BeCd₃Se₄ [P4̄3m, #215] | r2SCAN+rVV10 | volume: 25.1 Å³ per atom
W3Re2O16 [C2] | r2SCAN+U+rVV10 | volume: 14.2 Å³ per atom
Co₂LaAs₂ [I4/mmm, #139] | r2SCAN | volume: 17.3 Å³ per atom [measured: volume 17.21 Å³/atom (298 K, diffraction)]
W₂Si [Fddd, #70] | r2SCAN | volume: 14.4 Å³ per atom